ScTiP2 (R-3m)
functional: hybrid DFT (HSE06)
remark: without LO-TO splitting
top optical phonon: 378 cm-1

BaCaAuSb (F-43m)
functional: SevenNet-l3i5 (machine-learned potential)
remark: without LO-TO splitting
top optical phonon: 109 cm-1

PtCu4 (I4/m)
functional: DFT (PBEsol)
remark: without LO-TO splitting
top optical phonon: 229 cm-1

LiHg2BSe4 (I-4), +3% biaxial strain in the (001) plane, other dimensions held
functional: DFT (PBEsol)
remark: without LO-TO splitting
top optical phonon: 534 cm-1

TaNi2B4 (Immm)
functional: PET-OMat-S (machine-learned potential)
remark: without LO-TO splitting
top optical phonon: 854 cm-1

WHfNbO6 (P1), on the lattice of WHfTiO6
functional: MACE-MPA-0 (machine-learned potential)
remark: without LO-TO splitting
top optical phonon: 754 cm-1

PtPd2Al (P4/mmm), on the lattice of PtPd2In
functional: PET-MAD-S 1.6 (machine-learned potential)
remark: without LO-TO splitting
top optical phonon: 184 cm-1

r-BN (R3m)
functional: rev-vdW-DF2
remark: without LO-TO splitting
top optical phonon: 1344 cm-1
experiment: highest zone-centre phonon 1366 cm⁻¹ (rhombohedral, ABC stacking, powder, Raman spectroscopy)

TaPd2P2 (P-3m1)
functional: SevenNet-0 (machine-learned potential)
remark: without LO-TO splitting
top optical phonon: 284 cm-1

Cu3Ni2 (C2/m)
functional: SevenNet-l3i5 (machine-learned potential)
remark: without LO-TO splitting
top optical phonon: 261 cm-1

Rh2PdAuNi4Ge4 (I4mm), +1.6% biaxial strain in the (001) plane, other dimensions held
functional: PET-OMAD-S (machine-learned potential)
remark: without LO-TO splitting
top optical phonon: 297 cm-1

RbLiZnF6 (P312), -1.5% uniaxial strain along [0001]
functional: DFT (LDA)
remark: without LO-TO splitting
top optical phonon: 504 cm-1

Ca2Cd3Se4Te (Cm), +1.5% uniaxial strain along [100]
functional: DFT (r2SCAN)
remark: without LO-TO splitting
top optical phonon: 202 cm-1

Ca3SSe2 (Immm)
functional: PET-OMat-S (machine-learned potential)
remark: without LO-TO splitting
top optical phonon: 218 cm-1

PbSn2S2Se (Cmc2_1)
functional: DFT (LDA)
remark: without LO-TO splitting
top optical phonon: 192 cm-1

K2SnH6 (Fm-3m)
functional: DFT (LDA)
remark: without LO-TO splitting
top optical phonon: 1532 cm-1

AuSn2 (R-3m), +0.75% shear strain between [11-20] and [0001]
functional: hybrid DFT (HSE06)
remark: without LO-TO splitting
top optical phonon: 104 cm-1

ZnTe (P6422)
functional: WC
remark: without LO-TO splitting
top optical phonon: 217 cm-1
experiment: ZnTe (zinc blende, F-43m): highest zone-centre phonon 177 cm⁻¹ (single crystal, 300 K, off-resonance Raman)

LiCa2AgBr6 (R3), +3% uniaxial strain along [1-100]
functional: hybrid DFT (HSE06)
remark: without LO-TO splitting
top optical phonon: 218 cm-1

ZrAuAl (F-43m)
functional: PET-OMat-S (machine-learned potential)
remark: without LO-TO splitting
top optical phonon: 246 cm-1

Pb5Si3 (Cm)
functional: PET-OMAD-S (machine-learned potential)
remark: without LO-TO splitting
top optical phonon: 287 cm-1

BaCaLa2Rh (P4/mmm)
functional: optB88-vdW
remark: without LO-TO splitting
top optical phonon: 197 cm-1

ZrPtPdZn (Imm2)
functional: DFT (r2SCAN)
remark: without LO-TO splitting
top optical phonon: 188 cm-1

GaAl2P3 (C222)
functional: DFT (r2SCAN)
remark: without LO-TO splitting
top optical phonon: 454 cm-1